Simulation summary

| Formula | Symmetry | System | Method | Remark | Result | experiment |
|---|---|---|---|---|---|---|
| AsO2 | Im-3m | - | rVV10 | - | cell volume per atom 12.3 Å³/atom | AsO2 (Pnma): volume = 13.63 Å³/atom (diffraction) |
| KCu2VO4 | I-42m | - | DFT (PBEsol) | doubtful | relative permittivity εr (electronic contribution, averaged over directions) 9.005; orientationally averaged refractive index in the long-wavelength limit 3.001 | - |
| P4Te3 | R-3m | at p = 1.5 GPa | r2SCAN+D3(BJ) | without LO-TO splitting | highest phonon wavenumber at q = 0 (without LO–TO splitting) 329 cm⁻¹ | - |
| Zr6Ti4CuAg | I4/mmm | - | SCAN+rVV10 | - | near-Fermi-level density of states (DOS, window half-width ≈ 0.4 eV) 1.086 states/eV per atom | - |